Ba₂FeNbO₆ in P4/mmm, +3% [100] uniaxial strain by CHGNet 0.3.0 (machine-learned potential) (remark: not the ground state) => atomic volume 14 Å^3/atom
CdI2-type PtSe₂ by rev-vdW-DF2 => lowest Γ-point phonon frequency excluding acoustic modes (imaginary reported as negative) 162.8 cm^-1
wurtzite BeO in P6₃mc, -0.8% [0001] uniaxial strain by PBEsol => calculated bandgap 7.5 eV; vs measured: unstrained BeO (wurtzite, P63mc): band gap = 10.6 eV
ordered Sn₀.₅Ge₀.₅Se₀.₂₅Te₀.₇₅ in Pm by LDA => calculated Eg (direct) 0.365 eV